Computed values

Formula  Space group  Case  observed  Theory  Remark  Result
PrRh3B2  P6/mmm  -  -  BEEF-vdW  -  calculated band gap 0.0 eV
ordered Ba0.5Sr0.5Te  P4/mmm  neutral tellurium vacancy (VTe) (next to 2 Ba and 4 Sr), relative to the pure elements, supercell of 32 atoms  -  DFT-r2SCAN  -  formation energy 4.7 eV
Ta4NbV3C8  Pmm2  -  -  DFT-r2SCAN  -  density of states within about 0.4 eV of the Fermi level 0.421 states/eV per atom
Ba2FeTaO6  P4/mmm  neutral interstitial barium (Ba_i), 30-atom host supercell  -  DFT (LDA)  not the ground state  density of states within about 0.4 eV of the Fermi level 0.254 states/eV per atom; spin polarisation near the Fermi level -52.80 %; net spin moment of the cell 11.71 μB; largest spin moment on one atom 3.308 μB
LaCuSO  R3m  -  LaCuSO (P4/nmm): volume = 17.00 Å³/atom (diffraction)  LDA+U  -  volume 22 Å³/atom
In2TiF6(010) surface  C2/m  slab thickness = 7.5 Å  -  HSEsol  -  calculated smallest direct gap 2.867 eV
WCoPt2  Cmcm  -  -  DFT-r2SCAN  -  density of states within about 0.4 eV of the Fermi level 0.816 states/eV per atom; spin polarisation near the Fermi level -11.01 %; largest spin moment on one atom 1.832 μB; energy of mixing from WCo3 and WPt3 in the P63/mmc structure -28.88 meV/atom
Ni2B  Pnma  neutral nickel vacancy (VNi) (15-fold site), 24-atom host supercell  -  HSE03  -  density of states within about 0.4 eV of the Fermi level 0.383 states/eV per atom